DFT results

compound & symmetry & case & theory & result & expt. \\
\hline
copper indium gallium sulfide (Cu2InGaS4) & I-4, No. 82 & on the lattice of Cu2InGaSe4 & GGA-PBEsol & mean distance to the nearest neighbour 2.434 Å; mean distance from the S site to its 4 nearest neighbours 2.459 Å & - \\
Sn2Si3Ge5 & I-4m2, No. 119 & -1.5% biaxial strain in the (100) plane & GGA-PBEsol & energy relative to the unstrained cell 4.628 meV/atom; mean in-plane stress, positive in tension -2.051 GPa & - \\
KTiSSe & Pmm2 & - & HSE & largest spin moment on one atom 0.805 μB & - \\
zincblende SiGe & - & +0.75% biaxial strain in the (001) plane & GGA-PBE & volume 22.3 Å³ per atom & - \\
intermetallic PdAu4Cu3Sn4 & C2/m, No. 12 & at 6 GPa & r2SCAN+D3(BJ)-ATM & density of states within about 0.4 eV of the Fermi level 0.290 states/eV per atom & - \\
VN & P63/mmc & on the lattice of MoN & r²SCAN & density of states within about 0.2 eV of the Fermi level 0.446 states/eV per atom; mean Fermi velocity 2.692 10⁵ m/s & - \\
gallium aluminum nitride (Ga3AlN4) & P3m1, No. 156 & - & rSCAN & theoretical smallest direct gap 2.780 eV & Ga3AlN4 (alloy, P63mc): band gap 3.95 eV (film, 106 nm, 300 K, spectroscopic ellipsometry) \\
cobalt iron ruthenium oxide (Co2Fe2Ru2O9) & P-3c1, No. 165 & - & PBE+U & volume 10.5 Å³ per atom & - \\